compound; space group; system; functional; remark; result; observed
monoclinic Pd4In3Sn3; P2/c; -; N12; doubtful: it includes the strain energy of another functional's geometry; energy of formation -0.46 eV/atom; -
V2Rh2GaAl; P-6m2; -; PBEsol; -; "elastic constant C33 399.8 GPa; elastic constant C44 26.07 GPa; Poisson's ratio (Hill average) 0.364; longitudinal speed of sound in a polycrystal 5.823 km/s; transverse speed of sound in a polycrystal 2.690 km/s; elastic Debye temperature 379.6 K"; -
WMoO6; -; 2D sheet, +1.6% equibiaxial in-plane strain; PET-OMat-S (machine-learned potential); -; "energy relative to the unstrained cell 6.583 meV/atom; mean in-plane stress, positive in tension 3.523 N/m"; -
tetragonal YIn2AlAs4; I4/mmm; -; r2SCAN; -; density of states within about 0.2 eV of the Fermi level 0.324 states/eV per atom; -
hexagonal Sc6PtTe2; P-62m; -; HSE06; -; density of states within about 0.2 eV of the Fermi level 0.844 states/eV per atom; -
TiTaS2Te2; P3m1; -; r2SCAN+D3(BJ); -; "density 6.589 g/cm³; mean distance to the nearest neighbour 2.553 Å; lattice constant a 3.548 Å; lattice constant c 12.67 Å; mean distance from the Ti site to its 3 nearest neighbours 2.402 Å"; -
monoclinic AgNCO; P21/m; -; GLLB-SC; -; calculated band gap 4.85 eV; -
rhombohedral FePd; R-3m; -; EAM (force field); -; volume 13.3 Å³/atom; -
SrRuCoO6; P-31m; -; LDA; doubtful: it includes the strain energy of another functional's geometry; energy relative to the P312 order 65.13 meV/atom; -
tetragonal CrFePt6; P4/mmm; biaxially strained by +1.6% in the (110) plane, cell otherwise fixed; r2SCAN; -; "mean distance to the nearest neighbour 2.766 Å; shortest distance from Pt to its first shell of neighbours 2.756 Å; longest distance from Pt to its first shell of neighbours 2.814 Å"; -
orthorhombic Fe4PtPdNi2; Cmmm; P = 5 GPa; HSE06; -; net moment 1.81 μB/atom; -
rhombohedral InGaZnO4; R3m; (10-10)-plane biaxial strain: +0.5%; HSE06; -; "calculated smallest direct gap 2.958 eV; energy relative to the unstrained cell 0.497 meV/atom; mean in-plane stress, positive in tension 1.297 GPa"; unstrained InGaZnO4 (R-3m): band gap = 3.27 eV (powder, optical gap)